Computed values

We ran PBE on delta-TiH2 (at a pressure of 4.5 GPa) and found that its a is 4.378 angstrom, its ρ is 3.948 g/cm^3, its average nearest-neighbor distance is 1.896 angstrom, its minimum distance from Ti to its nearest neighbors is 1.896 angstrom, its largest Ti–ligand distance in the first coordination shell is 1.896 angstrom and its volumetric change is -2.973 %. When TiH2 (Fm-3m) at ambient pressure is measured, a = 4.465 Å (diffraction). When TiH2 (fcc, Fm-3m) at ambient pressure is measured, the density is 3.75 g/cm³. When gamma-TiCu ((100) biaxial strain, ε = +0.5%) is calculated with WC (remark: doubtful: it includes the strain energy of another functional's geometry), the E_strain is 0.450 meV per atom. When Li4PH in I4_1/a is calculated with r2SCAN+D4 (remark: without LO-TO splitting), the highest phonon wavenumber at q = 0 (without LO–TO splitting) is 911 cm^-1. When V6AlSiC4 in P-6m2 is calculated with AM05 (remark: doubtful: it includes the strain energy of another functional's geometry), the formation energy from the elements is -0.58 eV/atom.